First-principles data

Crystal & Symmetry & experiment & Functional & Volume [Å³ per atom] \\
\hline
2H-AgGaO$_{2}$ & - & AgGaO2 (Pna21): volume 13.59 Å³/atom (293 K, diffraction) & DFT (PBEsol) & 11.9 \\
β-Ni3Sb & Fm-3m & Ni3Sb (Pmmn): volume 13.02 Å³/atom (diffraction) & DFT (PBE) & 13.1 \\